Computed values

At the DFT-PBEsol level, C3Si (P-4m2, No. 115) ((001) in-plane biaxial strain of +2%) (remark: without LO-TO splitting) shows a top zone-centre optical mode of 1030 1/cm.

According to DFT-PBEsol, AlInN2 (Cm) (+0.75% biaxial strain in the (001) plane) (remark: without LO-TO splitting) has a top zone-centre optical mode of 692 1/cm.

At the PET-MAD-S 1.6 (machine-learned potential) level, Ti4PdPt3Ge4 (P-43m) (remark: without LO-TO splitting) shows a top zone-centre optical mode of 284 1/cm.

According to DFT-PBE, rocksalt InN (Fm-3m, No. 225) (remark: without LO-TO splitting) has a top zone-centre optical mode of 251 1/cm. Measurements on InN (F-43m) find a highest zone-centre phonon of 457 cm⁻¹ (film, Raman scattering).

At the PET-OMat-S (machine-learned potential) level, PtZnSn8 (C222, No. 21) (remark: without LO-TO splitting) shows a top zone-centre optical mode of 151 1/cm.

According to DFT-PBEsol, ordered Mg0.8Cd0.2O (Immm, No. 71) (at 8 GPa) (remark: without LO-TO splitting) has a top zone-centre optical mode of 639 1/cm.

At the SevenNet-0 (machine-learned potential) level, MnFe2Co (C2/m) (remark: doubtful: it relaxed to a cell whose proportions differ from the given one's by over 8%; without LO-TO splitting) shows a top zone-centre optical mode of 359 1/cm.

At the DFT-PBEsol level, LaSc2S4I (P4/mmm, No. 123) (remark: without LO-TO splitting) shows a top zone-centre optical mode of 315 1/cm.

According to PET-OMat-S (machine-learned potential), tetragonal LaC2 (I4/mmm, No. 139) (remark: without LO-TO splitting) has a top zone-centre optical mode of 1646 1/cm.

At the MACE-MPA-0 (machine-learned potential) level, AgCoAsCl (R3m, No. 160) (remark: without LO-TO splitting) shows a top zone-centre optical mode of 223 1/cm.

According to EAM (force field), TiCoNi2Al2 (Amm2, No. 38) (remark: doubtful: it relaxed to a cell whose proportions differ from the given one's by over 8%; without LO-TO splitting) has a top zone-centre optical mode of 328 1/cm.

At the DFT-PBEsol level, NaBiZr2O6 (R3, No. 146) ((10-10) in-plane biaxial strain of -2%) (remark: without LO-TO splitting) shows a top zone-centre optical mode of 778 1/cm.

According to DFT-PBEsol, NaMgF3 (Cmcm, No. 63) (remark: without LO-TO splitting) has a top zone-centre optical mode of 490 1/cm.

At the DFT-PBEsol level, K3ClI2 (P-3m1, No. 164) (remark: without LO-TO splitting) shows a top zone-centre optical mode of 151 1/cm.

According to PBE+D3, Al2NP (P3m1) (at 15 GPa) (remark: without LO-TO splitting) has a top zone-centre optical mode of 716 1/cm.

At the MACE-MPA-0 (machine-learned potential) level, TiNbNO3 (P21, No. 4) (remark: without LO-TO splitting) shows a top zone-centre optical mode of 709 1/cm.

According to DFT (LDA), K2PdC2 (P-3m1, No. 164) (remark: without LO-TO splitting) has a top zone-centre optical mode of 1861 1/cm. Experiment gives K2PdC2 (P-3m1) a highest zone-centre phonon of 1850 cm⁻¹ (powder, Raman).

At the PET-OMAD-S (machine-learned potential) level, ordered InAs0.25Sb0.75 (P-4m2, No. 115) (remark: without LO-TO splitting) shows a top zone-centre optical mode of 194 1/cm.

At the non-SCC DFTB (tight binding) level, SiO2 (P6222, No. 180) ((10-10) in-plane biaxial strain of +3%) (remark: without LO-TO splitting) shows a top zone-centre optical mode of 1190 1/cm. As measured, unstrained SiO2 (P42/mnm) has a highest zone-centre phonon of 966.2 cm⁻¹ (Raman).

At the DFT-r2SCAN level, YGa2N3 (P3m1, No. 156) (remark: without LO-TO splitting) shows a top zone-centre optical mode of 718 1/cm.

According to PET-OMat-S (machine-learned potential), Ta2Nb2WGe5 (R-3m, No. 166) (remark: without LO-TO splitting) has a top zone-centre optical mode of 248 1/cm.

According to rVV10, GeBi4Te7 (P-3m1, No. 164) (remark: without LO-TO splitting) has a top zone-centre optical mode of 138 1/cm.

According to PBE+D3(BJ), CdSnS2 (R3m, No. 160) (under uniaxial strain of -0.75% in the [1-100] direction) (remark: without LO-TO splitting) has a top zone-centre optical mode of 299 1/cm.

At the PET-OMat-S (machine-learned potential) level, Sc3Zn (Pm-3m, No. 221) (remark: without LO-TO splitting) shows a top zone-centre optical mode of 246 1/cm.